How well do first-principles methods describe C10H5BrO3 (P-1)?

Volume
- calculated, r²SCAN+rVV10: 10.72 Å³/atom
- measured: 11.13 Å³/atom (100 K, diffraction)